Calculated properties

compound & space group & case & measured & theory & calculated band-gap energy [eV] \\
\hline
triclinic AgAuHg$_{2}$S$_{2}$ & P$\bar{1}$ & - & - & GW (G0W0 from r2SCAN) & 1.39 \\
cubic InSnZn(110) surface & F$\bar{4}$3m & slab thickness = 4.6 Å & - & HISS & 0.00 \\
triclinic Hf$_{3}$Lu$_{4}$O$_{12}$ & P$\bar{1}$ & - & - & HSE06 & 6.17 \\
monoclinic AlSbTi$_{4}$(110) surface & C2/m & slab thickness = 3.4 Å & - & PBEsol & 0.00 \\
Zr2Co2Sn & P4/mbm & (100) surface, 14.2 Å film & - & HSEsol & 0.00 \\
LuPO4 & I41/a & - & LuPO4 (I41/amd): optical gap = 8.6 eV (host exciton creation energy) & HSE06 & 7.83 \\
orthorhombic ordered Mg$_{0.5}$Cd$_{0.5}$S$_{0.5}$Se$_{0.5}$(100) surface & Pmn2$_{1}$ & slab thickness = 6.2 Å & - & HSE06 & 3.23 \\
V9Cu & Cmmm & (010) surface, 5.9 Å film & - & HSE03 & 0.00 \\
chalcopyrite CuBSe2 & I-42d & - & - & HISS & 2.77 \\
orthorhombic Ni$_{3}$SbSn$_{2}$(110) surface & Cmcm & slab thickness = 5.9 Å & - & LDA & 0.00 \\
V2In & I4/mmm & (100) surface, 6.3 Å film & - & PBEsol & 0.00 \\
Sc4CoCu3 & P4/mmm & (110) surface, 11.2 Å film & - & PBEsol & 0.00 \\